DFT results

MnNi₅Fe₂ (I4/mmm, tetragonal) by r2SCAN => net magnetic moment 1.55 μB/atom
Ti2W3O12 (Pbcn), on the lattice of In2W3O12 by HSE06 => net magnetic moment 0.12 μB/atom
Mn₄NiC₂As (P-6m2, hexagonal) by r2SCAN => net magnetic moment 1.37 μB/atom
D03 Fe₃Ge, FM spin arrangement by PBEsol => net magnetic moment 1.29 μB/atom; vs observed: Fe3Ge (Fm-3m): saturation moment per atom = 1.323 μB (saturation magnetisation)
NiCo₆Ge (P-6m2, hexagonal), -1.5% isotropic strain within the (0001) plane by PBEsol+SOC => net magnetic moment 1.13 μB/atom
CoPt₃ (P4/nmm, tetragonal) by PBEsol => net magnetic moment 0.54 μB/atom; vs observed: Co0.25Pt0.75 (Pm-3m): saturation moment per atom = 0.7 μB
Na₂ReF₆ (P-3m1, trigonal) by OFR2 => net magnetic moment 0.33 μB/atom
RbNaMnH₆ (F-43m, cubic), fixed KNaMnH₆ cell by WC => net magnetic moment 0.33 μB/atom
CoGa₂S₄ (I-4, tetragonal), spin spiral with a rotation angle of 120° by PBEsol => net magnetic moment 0.00 μB/atom
SrFeSb₂O₆ (R3, rhombohedral), fixed CaFeSb₂O₆ cell by HSE06 => net magnetic moment 0.40 μB/atom
RuCl₂F₆ (R-3, rhombohedral) by HSE12 => net magnetic moment 0.22 μB/atom
1T-VTe₂ (P-3m1, trigonal), +1.5% isotropic strain within the (0001) plane by LDA+SOC => net magnetic moment 0.18 μB/atom
LuVNO (P4/mmm, tetragonal) by HSE06 => net magnetic moment 0.00 μB/atom
Ba2NiAs2 (I4/mmm) by r2SCAN+rVV10 => net magnetic moment 0.39 μB/atom
SrMnSn (P4/nmm, tetragonal) by GAM => net magnetic moment 0.00 μB/atom
UNi₂Ge₂ (I4/mmm, tetragonal), +3% biaxial strain parallel to (100), zero out-of-plane strain by PBEsol => net magnetic moment 0.00 μB/atom